[DFT (PBEsol)] YAlO₃ (P3m1), -1% (0001) biaxial strain: cell volume per atom = 11.8 Å³ per atom [lab value: unstrained YAlO3 (P63/mmc): volume 12.34 Å³/atom (diffraction)]
[DFT-LDA] cubic Na3SbSe4 (I-43m): frequency of the lowest Γ-point optical mode (negative values denote imaginary frequencies) = 59.27 1/cm
[MACE-MPA-0+D3(BJ) (machine-learned potential)] NbCrF₆ (I4/mmm), +3% (001) biaxial strain: cell volume per atom = 18.7 Å³ per atom [lab value: unstrained NbCrF6 (I4/mmm): volume 16.22 Å³/atom (293 K, diffraction)]
[PET-MAD-S 1.6+D3(BJ) (machine-learned potential)] Ta₃SeI₇ (P6₃mc): frequency of the lowest Γ-point optical mode (negative values denote imaginary frequencies) = 16.30 1/cm
[DFT (PBE)] dolomite-type Mg₀.₅Cd₀.₅CO₃ (R3̄), [11̄00], [0001] shear strain component = +3.6%: calculated Eg = 3.50 eV
[HSE06 hybrid DFT] GeI₄ (P4̄3m), lattice fixed to that of SnI₄: calculated Eg = 2.02 eV
[r2SCAN meta-GGA] MnTiB (Fmmm) (remark: doubtful: it includes the strain energy of another functional's geometry): formation enthalpy = -0.31 eV atom⁻¹
[PW91] NbP (P63/mmc): cell volume per atom = 16.3 Å³ per atom
[SevenNet-l3i5 (machine-learned potential)] Na2TaNbO6 (R3): cell volume per atom = 13.4 Å³ per atom
[WC] simple cubic Bi: density of electronic states g(E) within roughly 0.2 eV on either side of the Fermi level = 0.564 states/eV per atom
[r2SCAN meta-GGA] FeBiO₃ (Pm3̄m): density of electronic states g(E) within roughly 0.2 eV on either side of the Fermi level = 0.402 states/eV per atom, DOS spin polarization near EF = -43.15 %, largest atomic spin magnetic moment = 3.366 μB [lab value: FeBiO3 (perovskite, R3c): ordered moment 3.7 μB (for Fe, neutron diffraction)]
[DFT-LDA] ordered Sn₀.₃₇₅Si₀.₆₂₅ (Cmm2), +2% [100] uniaxial strain (remark: doubtful: the gap is so narrow that the bands may be crossed or inverted): calculated minimum direct band gap = 0.022 eV
[DFT-LDA] CdSiSe₂ (P6̄m2), -1% [0001] uniaxial strain: cell volume per atom = 24.8 Å³ per atom
[SCAN] ordered Cs₀.₅K₀.₅Cl (Cmcm): me* = 0.46 m_0
[MACE-MPA-0 (machine-learned potential)] CrZrCN (Cm): formation enthalpy = -0.68 eV atom⁻¹
[PBE+D3(BJ)] ReWS2Se2 (P-6m2): lattice parameter along the a axis = 3.153 Å, lattice parameter c = 12.62 Å, theoretical density = 9.052 g cm⁻³, average nearest-neighbour interatomic distance = 2.472 Å, shortest W–X distance (X in the first shell) = 2.410 Å, longest center-to-vertex distance in the W coordination polyhedron = 2.410 Å
[PET-OMat-S (machine-learned potential)] Al₅Y₃N₈ (Cm): frequency of the lowest Γ-point optical mode (negative values denote imaginary frequencies) = 93.78 1/cm
[PBE0@PBE] alpha-AlAsO₄: calculated minimum direct band gap = 6.846 eV
[DFT (PBE)] PtSnS₄, 2D sheet, -1% equibiaxial in-plane strain: average nearest-neighbour interatomic distance = 2.431 Å, vertical distance between the top and bottom atoms = 2.842 Å, shortest S–X distance (X in the first shell) = 2.403 Å, longest center-to-vertex distance in the S coordination polyhedron = 2.577 Å
[PW91] AlCoMnTa (F4̄3m), +1.5% [110] uniaxial strain: strain energy = 2.706 meV atom⁻¹, uniaxial normal stress (compression negative) = 4.493 GPa
[r2SCAN meta-GGA] ZrBaO₂Se (P4/mmm), under an applied pressure of 5 GPa: frequency of the lowest Γ-point optical mode (negative values denote imaginary frequencies) = -121.5 1/cm
[DFT (PBEsol)] ordered TiS₀.₅Se₁.₅, 2D sheet: density of electronic states g(E) within roughly 0.2 eV on either side of the Fermi level = 0.214 states/eV per atom
[DFT (PBEsol)] Nb₂S₅ (I4/mmm): theoretical density = 2.440 g cm⁻³, average nearest-neighbour interatomic distance = 2.313 Å, lattice parameter along the a axis = 6.428 Å, lattice parameter c = 11.40 Å, average distance from the S site to its 2 nearest neighbors = 2.330 Å
[rVV10] NiGe2 (Cmce): density of electronic states g(E) within roughly 0.4 eV on either side of the Fermi level = 0.372 states/eV per atom
[PBE+D3(BJ)] VPbO₃ (P4mm), spins antiparallel between neighbouring (100) planes: net magnetization = 0.00 μB/atom
[GW (G0W0@PBE)] cubic perovskite CsCaF3 (Pm-3m): calculated Eg = 10.54 eV
[PW91] ordered Ta₀.₅Nb₀.₅Te₂, 2D sheet: work function φ = 4.99 eV
[GLLB-SC] AlGaO₃ (R3c): harmonic mean of the directional hole effective masses = 1.865 m_0
[DFT (PBEsol)] beta-Sn₃N₄, -2% [0001] uniaxial strain: average Poisson strain = 0.551 %
[DFT (PBE)] MnCa4S5 (P-6m2): cell volume per atom = 26.9 Å³ per atom
[r²SCAN+D3(BJ)] PHF₂ (P2₁2₁2₁), -2.25% (001) biaxial strain: calculated minimum direct band gap = 3.234 eV
[LAK] GeSiO4 (P-421m), +1% uniaxial strain along [001]: cell volume per atom = 8.7 Å³ per atom